Computed values

r2SCAN+rVV10 gives YBiHfO$_5$ [Pbca, orthorhombic] a V/N of 14 Å3/atom.
r²SCAN predicts that NbMoO$_2$ [P2$_1$/c, monoclinic] has a V/N of 13 Å3/atom.
r²SCAN gives Mn$_4$CoGa$_3$ [Im-3m, cubic] a V/N of 14 Å3/atom.
r²SCAN gives ZrCoPd$_2$ [P6$_3$/mcm, hexagonal] a V/N of 15 Å3/atom.
r2SCAN+D4 predicts that SbAs [C2/m, monoclinic] has a V/N of 28 Å3/atom. Measurements on SbAs (R-3m) find a volume of 25.35 Å³/atom (diffraction).
r2SCAN+rVV10 gives Y$_2$MoO$_5$(O$_2$) [P2/c, monoclinic] a V/N of 13 Å3/atom.
r²SCAN predicts that NaLiCuOF2 [P1] has a V/N of 11 Å3/atom.
r²SCAN gives Pd [Cmcm, orthorhombic] (no spin) a V/N of 15 Å3/atom. When Pd (Fm-3m) is measured, the volume is 14.71 Å³/atom (diffraction).
r²SCAN gives Sc$_3$N [P6$_3$22, hexagonal] a V/N of 18 Å3/atom.
r2SCAN+rVV10 gives InSbO$_3$ [Pnma, orthorhombic] a V/N of 13 Å3/atom.
r²SCAN gives V$_5$Co$_2$ [I4/mmm, tetragonal] a V/N of 12 Å3/atom.
r²SCAN predicts that Eu$_2$Co$_4$GeP$_3$ [P4mm, tetragonal] has a V/N of 15 Å3/atom.
r2SCAN+U gives Fe$_{17}$O$_{24}$ [Cm, monoclinic] a V/N of 11 Å3/atom.
r²SCAN gives Ti$_9$PbSi$_2$C$_6$ [P6$_3$/mmc, hexagonal] a V/N of 13 Å3/atom.
r²SCAN predicts that CaGa$_2$WTe$_6$ [P1, triclinic] has a V/N of 32 Å3/atom.
r²SCAN gives Ruddlesden-Popper Sr$_3$Cr$_2$O$_7$ a V/N of 12 Å3/atom.
r2SCAN+rVV10 gives Pt2Se [P-1] (no spin) a V/N of 18 Å3/atom.
r2SCAN+U+rVV10 predicts that Cr$_3$Si$_4$O$_{12}$ [P2$_1$, monoclinic] has a V/N of 11 Å3/atom.
r²SCAN predicts that CaMgO$_2$ [Fd-3m, cubic] has a V/N of 11 Å3/atom.
r²SCAN predicts that Mg8GeSi3O16 [P-4m2] has a V/N of 10 Å3/atom.
r²SCAN predicts that ZrNbMoN$_5$ [Pnma, orthorhombic] has a V/N of 13 Å3/atom.
r²SCAN gives GdO4Zr [#2] a V/N of 14 Å3/atom.
r2SCAN+rVV10 predicts that RuIrO$_5$ [P4/nmm, tetragonal] has a V/N of 13 Å3/atom.
HSEsol gives spinel Y$_2$MgS$_4$ [Fd-3m, cubic] a V/N of 24 Å3/atom.